First-principles data

| formula | space group | system | method | remark | calculated min. direct gap [eV] | experimental value |
|---|---|---|---|---|---|---|
| hexagonal WSi2 | P6222 | +2.4% biaxial strain in the (0001) plane | HSEsol | - | 0.916 | - |
| SnZnO2 | Cm | at 12 GPa | hybrid DFT (HSE06) | - | 2.033 | - |
| ZrPbO2Se | P4/mmm | - | B3LYP | - | 2.200 | - |
| Zn4MgS4Se | R3m | biaxially strained by +2.4% in the (0001) plane | hybrid DFT (HSE06) | - | 2.860 | - |
| zinc-blende SiGe | F-43m | at a pressure of 4 GPa | DFT (PBE) | - | 2.373 | - |
| titanium orthosilicate | P2 | - | DFT (PBE) | - | 3.856 | - |
| Hf2YKO6 | Amm2 | keeping the KLaHf2O6 lattice | hybrid DFT (HSE06) | - | 6.117 | - |
| cesium strontium chloride | P1 | - | revPBE+D3(BJ) | - | 5.462 | - |
| HgCd3Te4 | Cm | ε_biax = +2% in the (100) plane, all other strains zero | HSE06@PBE | - | 0.778 | Cd0.75Hg0.25Te (alloy, F-43m): optical gap 1.03 eV (film, electrodeposited, annealed at 300 C, optical absorption) |
| SnSi2Ge3 | I-4m2 | -0.75% biaxial strain in the (001) plane | PBE0 | doubtful: the step to a band edge, which was taken from another method's bands, may not hold here | 1.499 | - |
| BST 50/50 | P4/mmm | under uniaxial strain of +2.4% in the [100] direction | DFT (PBEsol) | - | 1.854 | BaSrTi2O6 (alloy, Pm-3m): smallest direct gap 3.96 eV (film, optical transmittance) |
| AlGaO3 | R3m | biaxially strained by -1.6% in the (11-20) plane | HSE06@PBE | - | 4.780 | AlGaO3 (alloy, R-3c): band gap 6.45 eV (film, XPS energy-loss onset) |
| rutile magnesium difluoride | P42/mnm | under uniaxial strain of -4.5% in the [100] direction | HSE06@PBE | - | 9.416 | unstrained MgF2 (P42/mnm): band gap 12.0 eV |
| Pb2AsTaO6 | Amm2 | keeping the Pb2SbTaO6 lattice | HSE06@PBE | - | 2.396 | - |
| hexagonal Y2O2S | P-3m1 | - | DFT (PBEsol) | - | 3.240 | - |
| Ru2GeSi | P21 | - | r2SCAN+rVV10 | - | 0.338 | RuSi0.5Ge0.5 (alloy, P213): band gap 0.2 eV (electrical transport) |
| Al4AsSb3 | Cm | biaxially strained by -1.5% in the (010) plane | DFT (PBE) | - | 0.765 | - |
| MoW3O12 | Pmm2 | biaxially strained by -2.4% in the (001) plane | DFT (PBE) | - | 0.335 | - |
| PbSnSi2O8 | Pmmm | - | HSE06@PBE | - | 2.640 | - |
| InCu2LaO4 | C2/m | ε_biax = +2% in the (001) plane, all other strains zero | HSE03 | - | 1.928 | - |
| h-gallium monotelluride | - | - | HSE06+D3(BJ) | - | 1.183 | GaTe (P63/mmc): smallest direct gap 1.45 eV (film, optical transmission) |
| AlGa3As3Sb | Cm | - | DFT (r2SCAN) | - | 0.801 | - |
| NaSbS2 | R-3m | - | GW (G0W0@PBE) | - | 1.798 | NaSbS2 (alloy, Fm-3m): smallest direct gap 2.0 eV (film, optical absorption) |
| PbSb2Nb2O9 | I4/mmm | - | PBE+D3(BJ) | - | 2.161 | - |